First-principles data

compound, space group, system, experiment, theory, remark, result
hexagonal TaAs (tantalum arsenide), P-62m, -, -, HSE, -, lowest zone-center optical phonon frequency (negative if imaginary) 27.84 cm-1
tetragonal ZnHfN2, I-42d, -, -, PBE0, -, computed energy gap 3.96 eV
Mg2CoSn, P63/mmc, -, -, HSE12s, without LO-TO splitting, highest optical phonon frequency at Γ 298 cm-1
HgTe, F-43m, -1.5% biaxial strain in the (001) plane, unstrained HgTe (F-43m): volume = 34.01 Å³/atom (diffraction), GGA-PBEsol, -, volume 34.2 A^3/atom
monoclinic Ti2MoZr6N3, C2/m, -3% uniaxial strain along [010], -, r²SCAN, -, lowest zone-center optical phonon frequency (negative if imaginary) 82.58 cm-1
tetragonal K4GaBr5, I4, -, -, r²SCAN, -, m_h* (harmonic average over directions) 1.241 m_0
trigonal B3PSb2, P3m1, -, -, r²SCAN, -, formation energy from the elements 0.19 eV per atom
tetragonal Hf2ZnCd, P4/mmm, -, -, r²SCAN, -, volume 19.2 A^3/atom
tetragonal CoNi2Zn3, P4/mmm, -, -, HSE, -, formation energy from the elements -0.05 eV per atom
monoclinic B2AsP, Cm, -, -, r²SCAN, -, formation energy from the elements -0.27 eV per atom
trigonal SrLaAg2Si2, P-3m1, -, -, HSE, -, bulk elastic modulus 63 GPa
tetragonal MoRh2Zn, I4/mmm, -, -, HSE, -, computed energy gap 0.00 eV
tetragonal Zr2TiAg, P4/mmm, -, -, r²SCAN, -, "stiffness matrix element C13 94.61 GPa; stiffness matrix element C33 142.9 GPa; stiffness matrix element C44 67.09 GPa; Hill-averaged Poisson ratio 0.316; longitudinal sound speed in the polycrystalline material 4.877 km s⁻¹; speed of sound (shear waves, polycrystal) 2.531 km s⁻¹"
InP, P42/mnm, -, InP (F-43m): volume = 25.03 Å³/atom (diffraction), GFN1-xTB (tight binding), -, volume 28.3 A^3/atom
tetragonal ZnIn2Se4 (zinc indium selenide), P-42m, +2% biaxial strain in the (001) plane, -, LDA, -, E(ε) − E(0) 3.225 meV per atom; ⟨σ_∥⟩ (tension positive) 0.980 GPa
monoclinic Y4TeSe3At4, Cm, -, -, HSE06+D3(BJ), -, formation energy from the elements -1.82 eV per atom
tetragonal AuGaTe2, I-42d, "+3.6% uniaxial strain along [110], other dimensions held", -, r2SCAN0, -, "E(ε) − E(0) 10.84 meV per atom; σ (uniaxial, tension positive) 3.122 GPa"
TaSe2, R-3m, +3.38% shear strain between [1-100] and [11-20], -, rVV10, -, lowest zone-center optical phonon frequency (negative if imaginary) 131.4 cm-1
LuScTa2O8, P2, -, -, LDA, -, G_H 58.92 GPa; E_Hill 156.6 GPa; highest Γ-point phonon frequency of the simulation cell 827.6 cm-1; ΔE_mix vs. P2/c ScTaO4 and P2/c LuTaO4 15.98 meV per atom; Hill-averaged Poisson ratio 0.329; longitudinal sound speed in the polycrystalline material 5.210 km s⁻¹
tetragonal CuBiOTe, P4/nmm, -, -, r²SCAN, -, lowest zone-center optical phonon frequency (negative if imaginary) 31.13 cm-1
WTi2O6, C2, -, -, HSE, -, largest single-site spin moment (m_max) 0.773 μ_B
tetragonal Ti4IrPd, P4/mmm, -, -, PET-OMat-S (machine-learned potential), -, volume 15.8 A^3/atom
Ba2Al3Si, P-6m2, -, -, r2SCAN+SOC, -, formation energy from the elements -0.35 eV per atom
CrB-type vanadium monoboride, -, -, formation enthalpy = -138.49 kJ/mol (298 K), PET-OMat-S (machine-learned potential), -, formation energy from the elements -0.84 eV per atom